Calculated properties

Q: What does PET-OMat-S (machine-learned potential) give for hexagonal Al3 La3 Pd1 Si2 in P-62m, hexagonal?
A: The lowest zone-center optical phonon frequency (negative if imaginary) is 80.35 1/cm.

Task: estimate the r²SCAN result for trigonal Ga5 In1 N6 in P3m1, trigonal.
Answer: lowest zone-center optical phonon frequency (negative if imaginary) 62.93 1/cm

Q: What does HSE give for tetragonal Ba1 Ga1 Mg1 Sn2 in I-4m2, tetragonal?
A: The lowest zone-center optical phonon frequency (negative if imaginary) is 36.98 1/cm.

Task: estimate the r2SCAN+D3(BJ) result for Hf2TiS2Se4 in P3m1 (-3% biaxial strain in the (0001) plane).
Answer: lowest zone-center optical phonon frequency (negative if imaginary) 19.98 1/cm

In the lab, unstrained CoAs2 (P21/c) shows a thermal conductivity of 11.7 W/(m K) (polycrystal, 300 K, total thermal conductivity).
Task: estimate the r²SCAN result for clinosafflorite (CoAs$_2$) (-1% uniaxial deformation along [010]).
Answer: lowest zone-center optical phonon frequency (negative if imaginary) 106.6 1/cm, directionally averaged lattice thermal conductivity κ$_L$ at room temperature 28.65 W/mK and Tr(κ$_L$)/3 at room temperature with zero isotopic mass variance 28.65 W/mK

Q: What does PET-OMAD-S (machine-learned potential) give for trigonal ordered Mg$_{0.75}$Hg$_{0.25}$O in P3m1, trigonal?
A: The lowest zone-center optical phonon frequency (negative if imaginary) is 23.24 1/cm, the directionally averaged lattice thermal conductivity κ$_L$ at room temperature is 8.314 W/mK, the κ$_L$ (⊥ c, 300 K) is 11.93 W/mK, the c-axis phonon thermal conductivity κ$_{ph}$ at room temperature is 1.084 W/mK and the Tr(κ$_L$)/3 at room temperature with zero isotopic mass variance is 8.590 W/mK.

Task: estimate the r²SCAN result for rhombohedral As2 Be1 K3 Rb1 in R3m, rhombohedral.
Answer: lowest zone-center optical phonon frequency (negative if imaginary) 40.28 1/cm, mean electronic dielectric constant ε$_∞$ 4.221 and direction-averaged n(0) 2.054

Task: estimate the r²SCAN result for tetragonal ordered SnS$_{0.5}$Se$_{0.5}$ in I4$_1$/amd, tetragonal.
Answer: lowest zone-center optical phonon frequency (negative if imaginary) -90.70 1/cm

Q: What does SevenNet-0 (machine-learned potential) give for tetragonal Ge3 Rh1 Sr1 in I4mm, tetragonal (under 2.5 GPa)?
A: The lowest zone-center optical phonon frequency (negative if imaginary) is 60.42 1/cm.

Q: What does r²SCAN give for rhombohedral In7 P6 Sb1 in R3m, rhombohedral (sheared by +1.5% between the [1-100] and [11-20] axes)?
A: The lowest zone-center optical phonon frequency (negative if imaginary) is 25.86 1/cm.

Task: estimate the r²SCAN result for CaZnHf2O6 in Imm2.
Answer: lowest zone-center optical phonon frequency (negative if imaginary) -75.17 1/cm, mean electronic dielectric constant ε$_∞$ 4.320 and direction-averaged n(0) 2.078

Task: estimate the SevenNet-l3i5 (machine-learned potential) result for monoclinic ordered In$_{0.5}$Ga$_{0.5}$As$_{0.25}$P$_{0.5}$Sb$_{0.25}$ in P2, monoclinic (under 1.5 GPa).
Answer: lowest zone-center optical phonon frequency (negative if imaginary) 62.29 1/cm

Q: What does GGA-PBEsol give for InGa2Al2P5 in R3m?
A: The lowest zone-center optical phonon frequency (negative if imaginary) is 47.48 1/cm.

Q: What does MACE-MPA-0 (machine-learned potential) give for trigonal Al1 V1 W1 in P3m1, trigonal?
A: The lowest zone-center optical phonon frequency (negative if imaginary) is 164.7 1/cm.

Task: estimate the GGA-PBEsol result for tetragonal F6 Fr3 La1 in I4/m, tetragonal.
Answer: lowest zone-center optical phonon frequency (negative if imaginary) -48.52 1/cm, mean electronic dielectric constant ε$_∞$ 2.399, direction-averaged n(0) 1.549 and double refraction (n$_e$ − n$_o$) 0.021

Task: estimate the LDA result for tetragonal Hg1 Sc2 Se4 in P-42m, tetragonal.
Answer: lowest zone-center optical phonon frequency (negative if imaginary) 17.99 1/cm

Q: What does GGA-PBEsol give for orthorhombic ordered Zr$_{0.5}$Ti$_{1.5}$N in Imma, orthorhombic (under 8 GPa)?
A: The lowest zone-center optical phonon frequency (negative if imaginary) is 62.92 1/cm.

Task: estimate the LDA result for trigonal Ge1 In1 S3 in P-31m, trigonal.
Answer: lowest zone-center optical phonon frequency (negative if imaginary) 42.65 1/cm

Task: estimate the r²SCAN result for Au2Cu2InSn in I4mm.
Answer: lowest zone-center optical phonon frequency (negative if imaginary) 40.08 1/cm

Q: What does GGA-PBEsol give for tetragonal Cu1 Y4 Zn1 in P4/mmm, tetragonal (at the lattice parameters of Y$_4$AgZn)?
A: The lowest zone-center optical phonon frequency (negative if imaginary) is 58.84 1/cm.

Q: What does SevenNet-l3i5 (machine-learned potential) give for tetragonal Ag1 O1 Y1 in P4/nmm, tetragonal?
A: The lowest zone-center optical phonon frequency (negative if imaginary) is 50.94 1/cm.

Task: estimate the PET-OMat-S (machine-learned potential) result for cubic Au1 Cu1 Dy2 in Fm-3m, cubic.
Answer: lowest zone-center optical phonon frequency (negative if imaginary) 59.43 1/cm

Task: estimate the GGA-PBEsol result for tetragonal Co1 Ir1 Si2 Sr2 in P-4m2, tetragonal.
Answer: lowest zone-center optical phonon frequency (negative if imaginary) 97.21 1/cm

Q: What does GGA-PBEsol give for orthorhombic O2 Te1 in Fdd2, orthorhombic (under 5 GPa) (remark: doubtful: it relaxed to a cell whose proportions differ from the given one's by over 8%)?
A: The lowest zone-center optical phonon frequency (negative if imaginary) is 143.1 1/cm.